Calculated properties

Ti2CaN3 (Immm) / TM / formation energy -1.57 eV atom⁻¹
W3S8O (Cmmm), at 8 GPa / GFN1-xTB (tight binding) (remark: without LO-TO splitting) / highest phonon wavenumber at q = 0 (without LO–TO splitting) 713 cm-1
Al2S2IBr (Cm), shear strain of +2.4% between the [010] and [100] directions / rVV10 / strain-induced change in total energy 0.429 meV atom⁻¹ / stress in shear 0.205 GPa
GaAl2InSb4 (I-4) / DFT-LDA / volume per atom 29.7 Å3/atom
InYCu (P63/mmc) / r2SCAN meta-GGA / Debye temperature Θ_D from the average sound velocity 300.6 K
HfZr2CN2 (I4mm) / r2SCAN meta-GGA / average DOS within approximately ±0.2 eV of the Fermi level 0.248 states/eV per atom / ħω_p (directional average) 6.334 eV / Drude plasma frequency for light polarized in the basal plane 7.090 eV / intraband plasma frequency ω_p (E ∥ c) 4.453 eV / ρ × λ (directional average) 10.99 10⁻¹⁶ Ω m² / in-plane ρ_0 × λ (⊥ c) 8.961 10⁻¹⁶ Ω m²
NbMoCN (R3m), at 5 GPa / PET-OMAD-S (machine-learned potential) / frequency of the lowest Γ-point optical mode (negative values denote imaginary frequencies) 180.2 cm-1
SnGa2Te4 (C2/m) / HSE06 hybrid DFT (remark: doubtful: this method may have relaxed the cell to another structure than the given one) / average DOS within approximately ±0.2 eV of the Fermi level 0.077 states/eV per atom
La2CaGeO (P4/mmm), fixed CaLa2SnO cell / DFT (PBEsol) / ρλ product along [001] 14.24 10⁻¹⁶ Ω m²
MgZnSe2 (P3m1), -1% uniaxial strain along [0001] / MACE-MPA-0 (machine-learned potential) / volume per atom 25.4 Å3/atom
RhTiSc (P-62m) / r2SCAN+SOC / formation energy -0.66 eV atom⁻¹
NiAlGe (F-43m), +2.4% uniaxial strain along [110] / MS-PBEl / computed band gap 0.00 eV
ScLa4 (R-3m), pressurized to 1.5 GPa / PET-MAD-S 1.6 (machine-learned potential) / volume per atom 32.2 Å3/atom
RhAg4 (I4/m), -2.4% uniaxial strain along [001] / HSE06 hybrid DFT / frequency of the lowest Γ-point optical mode (negative values denote imaginary frequencies) 103.9 cm-1
MoTi5N6 (P-3m1) / DFT (PBEsol) / average DOS within approximately ±0.4 eV of the Fermi level 0.464 states/eV per atom / Hill-averaged shear modulus G_H 186.4 GPa / polycrystalline Young's modulus (Hill) 466.1 GPa / elastic stiffness c11 547.8 GPa / elastic stiffness c12 164.8 GPa / elastic stiffness c13 216.2 GPa
Ti2CoNi3Al6 (I4mm) / PBEsol+SOC (remark: doubtful: it includes the strain energy of another functional's geometry) / enthalpy of mixing ΔH_mix from the P4/mmm end members TiNi2Al3 and TiCo2Al3 8.674 meV atom⁻¹
Ru2Nb2TiN5 (P3m1) / r2SCAN+SOC / computed band gap 0.00 eV
TiAg2 (P4/nmm) / HSE06 hybrid DFT (remark: doubtful: it includes the strain energy of another functional's geometry) / formation energy -0.02 eV atom⁻¹
Lu2C3N6 (R32), (10-10) biaxial strain, ε = +1.5% / DFT (PBEsol) / volume per atom 15.1 Å3/atom [expt.: unstrained Lu2C3N6 (R32): volume = 15.16 Å³/atom (293 K, diffraction)]
Al6GaN3As4 (C2/m) / HSE06 hybrid DFT / average DOS within approximately ±0.4 eV of the Fermi level 0.136 states/eV per atom
Zr2B (R-3m) / DFT (PBEsol) (remark: without LO-TO splitting) / highest phonon wavenumber at q = 0 (without LO–TO splitting) 768 cm-1
sodium iodate (Pmn21) / evGW0@r2SCAN / computed band gap 3.82 eV
TiCsO6Cl (P312) / PET-OMAD-S (machine-learned potential) / volume per atom 15.2 Å3/atom
Al3MoZr4 (I4/mmm) / DFT (PBEsol) (remark: doubtful: it relaxed to a cell whose proportions differ from the given one's by over 8%) / volume per atom 18.6 Å3/atom